Calculations on BaSiN₂(001) surface in Cmce (7.6 Å slab) with GGA-PBE yield an electron affinity of 1.22 eV.
With GGA-PBE, we obtain for the (100) surface of SiO2 in I41/amd (5.3 Å film) an electron affinity of 2.99 eV. In the lab, SiO2 (amorphous) shows an electron affinity of 0.9 eV (298 K).
With PBEsol+U, we obtain for anatase TiO₂(110) surface in I4₁/amd (5.3 Å slab) an electron affinity of 4.01 eV. In the lab, TiO2 (anatase, I41/amd) shows an electron affinity of 3.9 eV.
Calculations on a (001) thin film of LiI (t ≈ 15 Å, outermost Li atoms replaced with Ag) with GGA-PBEsol yield an electron affinity of 4.18 eV.
Calculations on orthorhombic V₂O₅(010) surface in Pmmn (5.8 Å slab) with PBE+U yield an electron affinity of 4.72 eV. Measurements on V2O5 (Pmmn) find an electron affinity of 6.46 eV.
Calculations on the (001) surface of SnGeO4 in I41/a (5.5 Å film) with PBEsol+D3 yield an electron affinity of 6.48 eV.
Calculations on a (111) slab of cubic diamond (C) (4.1-Å-thick slab passivated with hydrogen) with GGA-PBEsol yield an electron affinity of 1.04 eV.
Calculations on an ultrathin sheet of WS₂ in P6₃/mmc (layer count 3) with RPBE yield an electron affinity of 3.72 eV. In experiments on WS2 (R3m), the electron affinity is 3.62 eV (film, 1 layer, inverse photoemission with UPS).
With GGA-PBEsol, we obtain for chalcopyrite CdSiAs₂(110) surface (6.3 Å slab) an electron affinity of 4.69 eV. When CdSiAs2 (chalcopyrite, I-42d) is measured, the electron affinity is 3.85 eV.
Calculations on SrZrO₂(112̄0) surface in R3m (5.5 Å slab) with LDA yield an electron affinity of 1.96 eV.
With PBE0@PBE, we obtain for a sheet of Hf3Se5S in P31m (2 layers) an electron affinity of 4.31 eV.
Calculations on the (11-20) surface of PbSnSSe in R3m (6.3 Å film) with GGA-PBEsol yield an electron affinity of 4.00 eV.